Simulation summary

hexagonal AcCsO₂ in P6₃/mmc by HSE => calculated E_g 4.18 eV
chalcopyrite lithium gallium telluride by LDA => mean atomic volume 28.1 Å³/atom
trigonal S₂Se₄Sn₂Ti in P3̄m1 by r2SCAN+D3(BJ) (remark: without LO-TO splitting) => highest-frequency Γ mode without LO–TO splitting 311 1/cm
FrRb2Ag3P2 in R-3m by r²SCAN => static dielectric constant 10.9
orthorhombic Ag₆BiSb in Pmm2 by LDA (VWN) (remark: doubtful: it includes the strain energy of another functional's geometry) => formation energy referenced to the Pmmn phases of Ag₃Sb and Ag₃Bi 6.554 meV atom⁻¹
GaAl2Bi3 in Pmn21 by r²SCAN (remark: without LO-TO splitting) => highest-frequency Γ mode without LO–TO splitting 305 1/cm
trigonal LaO₆TaTi in P3̄1c, biaxially strained by -0.5% in the (0001) plane by r²SCAN => static dielectric constant 31.2; vs measured: unstrained LaO6TaTi (phase not stated): static permittivity = 24.4 (ceramic, microwave frequency)
orthorhombic Al₂NP in Pmn2₁ by B3LYP => calculated E_g 1.62 eV
orthorhombic aluminum orthovanadate in Cmcm by r2SCAN+rVV10 => calculated E_g 3.54 eV
trigonal Cd₃HgTe₆Zn₂ in P3m1 by r2SCAN+D3(BJ) => mean atomic volume 32.4 Å³/atom
monoclinic Li₂MgSe₄Zr in P2/m by PET-OMAD-S+D3(BJ) (machine-learned potential) => VRH shear modulus G 33.21 GPa, VRH Young's modulus 82.12 GPa, ν_H 0.236, v_L (polycrystal) 4.434 km s⁻¹, aggregate shear-wave velocity V_S 2.606 km s⁻¹, Debye temperature (elastic) 322.9 K
orthorhombic barium sulfate in Cmcm by r²SCAN => formation energy per atom -2.41 eV per atom; vs measured: BaSO4 (Pnma): formation enthalpy = -1473.2 kJ/mol, or -2.5448 eV/atom (298 K)
orthorhombic bromine chloride in Cmcm, biaxially strained by +0.5% in the (100) plane by r2SCAN+D3(BJ) (remark: doubtful: it relaxed to a cell whose proportions differ from the given one's by over 8%) => mean atomic volume 29.1 Å³/atom
rhombohedral Cu₂LaNi in R3̄m by GGA-PBEsol => minimum optical phonon frequency ω_min at the Γ point (imaginary modes negative) 57.70 1/cm
α-silver aluminum oxide, biaxially strained by -1.5% in the (101̄0) plane by HSE => calculated E_g 2.99 eV; vs measured: unstrained AgAlO2 (R-3m): optical gap = 3.6 eV (powder, diffuse reflectance)
orthorhombic GaMgRu in Pmmm by vdW-DF-C09 => formation energy per atom -0.15 eV per atom